Q: What does r2SCAN+U give for Fe3Al2Si3O12 (#9)?
A: The cell volume per atom is 9.6 Å³/atom.
As measured, Fe3Al2Si3O12 (Ia-3d) has a volume of 9.57 Å³/atom (293 K, diffraction).